Within HSEsol, SnIn2MgAs4 [I-42m] is found to have a volume of 27 Å³/atom. Hf2Se [P63/mmc] was studied in r²SCAN+rVV10, where its volume equals 21 Å³/atom. Within r²SCAN0, Au3Y3Sb4 [I-43d] is found to have a volume of 24 Å³/atom. When it is measured, the volume is 23.66 Å³/atom (diffraction). Within r²SCAN+U, Sm2MgTiO6 [P21/c] is found to have a volume of 12 Å³/atom. Within r2SCAN, Ta3O8 [Pmma] is found to have a volume of 13 Å³/atom. Experiment gives Ta3O8 (Pmma) a volume of 13.02 Å³/atom (diffraction). SrTlCl3 [Cmcm] was studied in r²SCAN+rVV10, where its volume equals 30 Å³/atom. Within PBEsol, ZrSi2-type LuGe2 is found to have a volume of 19 Å³/atom. Within r²SCAN+rVV10, Pm4HgS2 [R-3m] is found to have a volume of 27 Å³/atom. Within r²SCAN+rVV10, Na2Sn4O9 [P-3c1] is found to have a volume of 12 Å³/atom. Within r²SCANh, VAl2O5 [C2/c] is found to have a volume of 9 Å³/atom. Ag2TeS3 [Cc] was studied in rev-vdW-DF2, where its volume equals 22 Å³/atom. In experiments on it, the volume is 22.90 Å³/atom (diffraction). Sr3P2O2S6 [P-3] was studied in HSE06, where its volume equals 23 Å³/atom.